Formula	Symmetry	Case	Functional	Volume per atom [Å³ per atom]	observed
Janus SnSSe	-	+0.5% biaxial strain in the (0001) plane	r2SCAN+D3(BJ)	24.7	-
wurtzite InAs	-	-	GFN1-xTB (tight binding)	28.1	InAs (F-43m): volume = 27.79 Å³/atom (diffraction)
In2PSb	R3m, rhombohedral	at 1 GPa	DFT-PBE	30.9	-
tetragonal MoO2	-	at 5 GPa, started as P-421m	PET-OMat-S (machine-learned potential)	11.7	MoO2 (P42/mnm) at ambient pressure: volume = 11.02 Å³/atom (diffraction)
Ni2CuSn	R3m, rhombohedral	+1% biaxial strain in the (0001) plane	DFT-PBEsol	13.0	unstrained Ni2CuSn (Fm-3m): volume = 13.05 Å³/atom (diffraction)
HfZr2TiO8	Pm, monoclinic	-0.5% uniaxial strain along [001]	DFT-PBEsol	19.7	-
GaAlP2	P3m1, trigonal	-	MS2	20.6	-
FeCoPtNi	Pmmm, orthorhombic	-1.5% uniaxial strain along [010]	PET-OMat-S (machine-learned potential)	12.4	-
Na3BiSbCl9	P3m1, trigonal	-	PET-MAD-S 1.6 (machine-learned potential)	34.0	-
V2WMoS8	Pmm2, orthorhombic	-0.75% biaxial strain in the (010) plane	PBE+D3(BJ)	16.6	-
B1 BaS	-	at 0.5 GPa	PET-OMat-S (machine-learned potential)	33.3	BaS (Fm-3m) at ambient pressure: volume = 32.58 Å³/atom (diffraction)
In4NPAs2	Pm	+1.2% uniaxial strain along [010]	PET-OMAD-S (machine-learned potential)	24.0	-
AlInN2	Cmmm, orthorhombic	-	PET-OMat-S (machine-learned potential)	10.8	-
AuAgHg2	Pmm2, orthorhombic	-1.5% biaxial strain in the (001) plane	DFT-PBEsol	18.6	-
W2Mo2S3Se5	P3m1, trigonal	-3% biaxial strain in the (0001) plane	PBE+D3(BJ)	17.9	-
NbVO4	Pmn21	+1.5% uniaxial strain along [010]	PET-OMat-S (machine-learned potential)	11.9	-